Computed values

At the PBE level, δ-YH2(111) (Fm-3m, #225) shows a surface energy of 0.77 J/m².

At the r²SCAN+rVV10 level, Rh2CdS4 (Fd-3m, #227) shows a net magnetic moment of 0.00 μB per atom.

At the r²SCAN level, NbMgN2 (C2/m, #12) shows a volume of 10.4 Å³ per atom.

According to r²SCAN, PuS (R-3m, #166) has a density of 10.34 g/cm³, an energy above competing phases of -200 meV/atom, a cohesive energy of 5.28 eV/atom and a states at Fermi level of 0.45 per eV per atom. Experiment gives PuS (Fm-3m) a density of 10.6 g/cm³ (100% theoretical density).

At the r²SCAN+rVV10 level, the (001) surface of BiRhF8 (P-1) shows a surface energy of 0.15 J/m².

At the VASP (PBEsol) level, SnS, doped with 10^19.7 cm⁻³ Na, grown at 380 °C with anion share 1 and 10^−4 bar of hydrogen, annealed at 350 °C (remark: hydrogen from H2 or its compound with the anion, whichever gives it the lower chemical potential; an upper limit) shows a log10 of the compensating charge per cm³ of 12.

At the r²SCAN+rVV10 level, Cd2TlCl7(10-11) (R-3m, #166) (remark: perhaps lowered by a distortion) shows a surface energy of 0.18 J/m².

At the r²SCAN+rVV10 level, the (011) surface of BeInF3 (Pnma) shows a surface energy of 0.25 J/m².

According to HSE06+D3, FrSbO3 (Fd-3m, #227) has a calculated band gap of 1.42 eV.

At the PBE level, Cu3Au-type InPt3(110) shows a surface energy of 1.38 J/m².

According to r²SCAN+rVV10, the (0001) surface of CsSbO3 (R-3) (atoms: as cut) has a semilocal ionisation energy of 4.04 eV and a semilocal electron affinity of 0.93 eV.

According to r²SCANh, rutile MnO2 has a volume of 9.1 Å³ per atom. Experiment gives it a volume of 9.30 Å³/atom (diffraction).

According to our DFT code (PBEsol), Ge: germanium with 2 C and 1 P added, and 4 Ge removed, in charge state +1, structure 8ca79b has an energy from the start of -0.05 eV.

At the r²SCAN level, Be2Ta3(001) (P4/mbm, #127) shows a surface energy of 3.10 J/m².

According to r²SCAN+U, NbFeMn2O6 (R3, #146) has a largest atomic moment of 4.18 μB, a magnetisation of 0.00 T and a lead of parallel spins over the best other order of -70 meV per magnetic atom.

According to PET-MAD, on a structure that it relaxed and DFT didn't, OsZr(110) (Pm-3m, #221) has an adsorption energy of N by a learned potential, which relaxed the structure of -1.85 eV.